Relaxed structures from a DFT study of Au on Si's site in Si (Fd-3m)

They can include metastable forms and reference structures, such as a clean host or a free molecule. Learned potentials proposed many of the starting structures, and made any amorphous part.

A periodic cell (AuSi53, charge -2, net moment 1 μB), relaxed in DD-RSH-CAM:
54
Lattice="8.1665 -8.1665 0 8.1665 0 8.1665 0 -8.1665 8.1665" pbc="T T T"
Si 4.758 -3.397 2.023
Si 7.515 -6.161 2.091
Si 2.001 -0.622 2.082
Si 8.864 -10.188 3.405
Si 6.126 -7.465 3.412
Si 3.402 -4.755 3.413
Si 7.481 -8.844 4.76
Si 4.762 -6.132 4.758
Si 10.212 -6.112 4.764
Si 2.024 -3.395 4.756
Si 7.493 -3.401 4.755
Si 4.757 -0.665 4.754
Si 8.891 -12.931 6.122
Si 6.123 -10.207 6.139
Si 11.579 -10.218 6.126
Si 8.847 -7.481 6.131
Si 3.401 -7.439 6.119
Si 6.109 -4.749 6.126
Si 7.496 -11.588 7.478
Si 4.744 -8.831 7.474
Si 10.213 -8.849 7.481
Si 2.066 -6.107 7.467
Si 7.48 -6.113 7.481
Si 12.947 -6.129 7.476
Si 4.762 -3.399 7.512
Si 10.195 -3.372 7.475
Si 7.457 -0.69 7.462
Au 8.836 -15.639 8.776
Si 11.56 -12.937 8.802
Si 14.298 -10.191 8.801
Si 6.153 -12.96 8.871
Si 3.366 -10.164 8.87
Si 8.848 -10.214 8.851
Si 6.116 -7.481 8.851
Si 11.575 -7.482 8.851
Si 8.845 -4.747 8.85
Si 10.212 -11.591 10.197
Si 7.484 -8.845 10.204
Si 12.954 -8.844 10.196
Si 4.743 -6.114 10.197
Si 10.208 -6.117 10.204
Si 7.483 -3.367 10.194
Si 11.562 -15.658 11.577
Si 8.829 -12.934 11.576
Si 14.3 -12.927 11.56
Si 6.117 -10.207 11.576
Si 11.564 -10.199 11.559
Si 8.847 -7.483 11.577
Si 12.931 -11.562 12.919
Si 10.209 -8.844 12.941
Si 7.486 -6.119 12.941
Si 14.285 -15.689 14.28
Si 11.572 -12.917 14.306
Si 8.798 -10.201 14.283

A periodic cell (AuSi53, charge -3), relaxed in DD-RSH-CAM:
54
Lattice="8.1665 -8.1665 0 8.1665 0 8.1665 0 -8.1665 8.1665" pbc="T T T"
Si 4.714 -3.353 2.039
Si 1.965 -0.596 2
Si 7.428 -6.068 2.06
Si 8.903 -10.173 3.383
Si 6.132 -7.436 3.4
Si 3.404 -4.758 3.439
Si 7.495 -8.838 4.727
Si 10.206 -6.129 4.731
Si 4.764 -6.151 4.776
Si 2.007 -3.405 4.766
Si 7.511 -3.401 4.779
Si 4.765 -0.651 4.765
Si 8.904 -12.952 6.149
Si 6.141 -10.202 6.125
Si 11.58 -10.223 6.124
Si 8.845 -7.481 6.126
Si 3.402 -7.439 6.149
Si 6.1 -4.743 6.138
Si 7.485 -11.598 7.483
Si 10.212 -8.851 7.481
Si 4.75 -8.85 7.479
Si 2.041 -6.14 7.501
Si 7.475 -6.114 7.485
Si 12.953 -6.118 7.484
Si 4.755 -3.395 7.531
Si 10.208 -3.377 7.48
Si 7.494 -0.662 7.503
Au 8.762 -15.554 8.827
Si 11.553 -12.955 8.807
Si 14.318 -10.188 8.803
Si 6.078 -12.885 8.905
Si 3.353 -10.155 8.895
Si 8.848 -10.223 8.855
Si 6.116 -7.488 8.859
Si 11.58 -7.484 8.855
Si 8.85 -4.752 8.856
Si 10.207 -11.606 10.205
Si 7.485 -8.854 10.216
Si 12.97 -8.841 10.198
Si 4.734 -6.128 10.211
Si 10.213 -6.12 10.217
Si 7.495 -3.365 10.208
Si 11.541 -15.704 11.553
Si 8.798 -12.936 11.574
Si 14.299 -12.931 11.564
Si 6.118 -10.211 11.602
Si 11.557 -10.191 11.554
Si 8.845 -7.484 11.593
Si 12.926 -11.56 12.917
Si 10.211 -8.847 12.96
Si 7.481 -6.119 12.959
Si 14.301 -15.702 14.312
Si 11.563 -12.935 14.293
Si 8.793 -10.197 14.316

A periodic cell (AuSi53, charge -1, net moment 2 μB), relaxed in DD-RSH-CAM:
54
Lattice="8.1665 -8.1665 0 8.1665 0 8.1665 0 -8.1665 8.1665" pbc="T T T"
Si 7.467 -6.127 2.03
Si 4.765 -3.401 2.037
Si 2.046 -0.692 2.029
Si 8.857 -10.201 3.38
Si 6.126 -7.476 3.383
Si 3.404 -4.761 3.41
Si 7.489 -8.842 4.734
Si 4.773 -6.132 4.75
Si 10.204 -6.128 4.736
Si 2.034 -3.394 4.75
Si 7.494 -3.407 4.754
Si 4.759 -0.673 4.753
Si 8.895 -12.922 6.142
Si 6.134 -10.201 6.117
Si 11.571 -10.211 6.12
Si 8.847 -7.487 6.115
Si 3.416 -7.439 6.14
Si 6.121 -4.761 6.121
Si 7.499 -11.566 7.471
Si 4.771 -8.835 7.47
Si 10.209 -8.847 7.475
Si 7.487 -6.124 7.474
Si 12.923 -6.132 7.473
Si 2.132 -6.043 7.504
Si 4.765 -3.401 7.479
Si 10.2 -3.407 7.473
Si 7.404 -0.755 7.529
Au 8.858 -15.639 8.73
Si 6.121 -12.927 8.829
Si 11.608 -12.893 8.844
Si 3.408 -10.209 8.828
Si 8.848 -10.204 8.852
Si 14.252 -10.246 8.852
Si 6.13 -7.484 8.852
Si 11.563 -7.487 8.853
Si 8.845 -4.768 8.852
Si 10.219 -11.563 10.203
Si 12.922 -8.855 10.206
Si 7.491 -8.842 10.212
Si 4.771 -6.115 10.203
Si 10.205 -6.127 10.214
Si 7.479 -3.409 10.207
Si 11.563 -15.66 11.545
Si 8.838 -12.94 11.543
Si 14.306 -12.946 11.594
Si 6.125 -10.208 11.576
Si 11.553 -10.194 11.594
Si 8.847 -7.485 11.595
Si 12.932 -11.568 12.926
Si 10.203 -8.833 12.973
Si 7.499 -6.131 12.974
Si 14.287 -15.687 14.313
Si 11.561 -12.937 14.281
Si 8.812 -10.208 14.314

A periodic cell (AuSi53, charge -1), relaxed in DD-RSH-CAM with forces of up to 0.14 eV/Å left:
54
Lattice="8.1665 -8.1665 0 8.1665 0 8.1665 0 -8.1665 8.1665" pbc="T T T"
Si 4.763 -3.404 2.012
Si 7.559 -6.214 2.14
Si 1.971 -0.587 2.14
Si 8.837 -10.198 3.414
Si 6.122 -7.501 3.422
Si 3.404 -4.76 3.393
Si 4.768 -6.124 4.746
Si 2.039 -3.398 4.746
Si 7.486 -3.407 4.744
Si 4.759 -0.683 4.744
Si 7.475 -8.858 4.787
Si 10.224 -6.109 4.791
Si 8.894 -12.931 6.108
Si 11.577 -10.218 6.121
Si 8.847 -7.484 6.134
Si 3.409 -7.442 6.103
Si 6.115 -4.755 6.12
Si 6.116 -10.221 6.157
Si 7.514 -11.592 7.477
Si 10.215 -8.853 7.479
Si 4.747 -8.82 7.474
Si 2.098 -6.084 7.457
Si 7.481 -6.116 7.481
Si 12.95 -6.15 7.475
Si 4.764 -3.403 7.498
Si 10.182 -3.376 7.478
Si 7.43 -0.717 7.456
Au 8.848 -15.651 8.721
Si 6.199 -13.008 8.842
Si 11.577 -12.927 8.806
Si 14.285 -10.208 8.805
Si 3.33 -10.128 8.843
Si 8.855 -10.216 8.853
Si 6.12 -7.479 8.853
Si 11.576 -7.492 8.852
Si 8.84 -4.753 8.854
Si 10.223 -11.587 10.195
Si 12.946 -8.859 10.196
Si 7.49 -8.845 10.199
Si 4.754 -6.108 10.196
Si 10.205 -6.126 10.198
Si 7.475 -3.378 10.194
Si 11.575 -15.632 11.589
Si 8.863 -12.938 11.582
Si 14.301 -12.929 11.569
Si 6.121 -10.213 11.555
Si 11.564 -10.204 11.569
Si 8.847 -7.486 11.576
Si 12.932 -11.567 12.927
Si 10.206 -8.844 12.941
Si 7.49 -6.126 12.941
Si 14.282 -15.695 14.265
Si 11.581 -12.913 14.326
Si 8.801 -10.209 14.271

A periodic cell (AuSi53, charge +1, net moment 2 μB), relaxed in DD-RSH-CAM:
54
Lattice="8.1665 -8.1665 0 8.1665 0 8.1665 0 -8.1665 8.1665" pbc="T T T"
Si 4.763 -3.403 2.06
Si 7.452 -6.098 2.153
Si 2.079 -0.703 2.153
Si 8.815 -10.223 3.423
Si 6.102 -7.519 3.426
Si 3.392 -4.774 3.395
Si 7.483 -8.849 4.786
Si 4.758 -6.109 4.765
Si 10.215 -6.118 4.789
Si 2.059 -3.407 4.764
Si 7.467 -3.399 4.764
Si 4.769 -0.698 4.763
Si 8.831 -12.927 6.105
Si 6.118 -10.218 6.13
Si 11.57 -10.209 6.131
Si 3.41 -7.503 6.103
Si 8.848 -7.485 6.133
Si 6.122 -4.764 6.132
Si 2.108 -6.068 7.426
Si 7.417 -0.738 7.423
Si 7.501 -11.561 7.478
Si 4.777 -8.833 7.477
Si 10.209 -8.847 7.48
Si 7.488 -6.122 7.48
Si 12.919 -6.136 7.478
Si 4.763 -3.402 7.482
Si 10.196 -3.408 7.48
Au 8.845 -15.655 8.823
Si 6.142 -12.948 8.806
Si 11.581 -12.923 8.839
Si 3.389 -10.187 8.807
Si 8.853 -10.206 8.847
Si 14.279 -10.216 8.839
Si 6.132 -7.48 8.847
Si 11.564 -7.49 8.847
Si 8.841 -4.763 8.847
Si 10.217 -11.566 10.19
Si 12.926 -8.851 10.192
Si 7.493 -8.843 10.192
Si 4.774 -6.116 10.192
Si 10.203 -6.127 10.191
Si 7.482 -3.399 10.19
Si 11.595 -15.613 11.593
Si 8.885 -12.912 11.589
Si 14.291 -12.92 11.562
Si 6.136 -10.199 11.559
Si 11.574 -10.213 11.563
Si 8.848 -7.485 11.557
Si 12.932 -11.567 12.921
Si 10.209 -8.845 12.905
Si 7.488 -6.123 12.905
Si 14.282 -15.632 14.265
Si 11.579 -12.916 14.298
Si 8.866 -10.213 14.268

A periodic cell (AuSi53, charge +1), relaxed in DD-RSH-CAM:
54
Lattice="8.1665 -8.1665 0 8.1665 0 8.1665 0 -8.1665 8.1665" pbc="T T T"
Si 2.08 -0.735 2.05
Si 7.418 -6.101 2.05
Si 4.766 -3.399 2.053
Si 8.82 -10.209 3.369
Si 6.114 -7.514 3.374
Si 3.399 -4.766 3.393
Si 7.49 -8.843 4.743
Si 4.778 -6.116 4.741
Si 10.201 -6.132 4.741
Si 2.049 -3.394 4.746
Si 7.477 -3.401 4.755
Si 4.758 -0.689 4.751
Si 8.894 -12.928 6.15
Si 6.133 -10.204 6.111
Si 11.56 -10.199 6.114
Si 8.846 -7.487 6.109
Si 3.419 -7.436 6.142
Si 6.134 -4.771 6.114
Si 4.765 -3.401 7.445
Si 7.516 -11.548 7.464
Si 4.793 -8.817 7.46
Si 10.202 -8.841 7.47
Si 7.494 -6.128 7.47
Si 12.898 -6.144 7.468
Si 2.195 -5.994 7.543
Si 10.188 -3.428 7.47
Si 7.339 -0.806 7.587
Au 8.862 -15.633 8.681
Si 6.115 -12.921 8.764
Si 3.416 -10.213 8.762
Si 11.649 -12.852 8.877
Si 14.204 -10.293 8.894
Si 8.851 -10.192 8.851
Si 6.144 -7.482 8.851
Si 11.549 -7.49 8.852
Si 8.843 -4.779 8.852
Si 10.223 -11.535 10.202
Si 12.885 -8.864 10.211
Si 7.501 -8.833 10.211
Si 4.802 -6.108 10.202
Si 10.197 -6.134 10.213
Si 7.47 -3.443 10.211
Si 11.569 -15.624 11.529
Si 8.873 -12.938 11.525
Si 14.307 -12.953 11.623
Si 6.134 -10.198 11.56
Si 11.544 -10.196 11.623
Si 8.848 -7.485 11.6
Si 12.93 -11.57 12.936
Si 10.198 -8.817 12.984
Si 7.512 -6.14 12.985
Si 14.293 -15.674 14.326
Si 11.557 -12.938 14.274
Si 8.829 -10.191 14.334
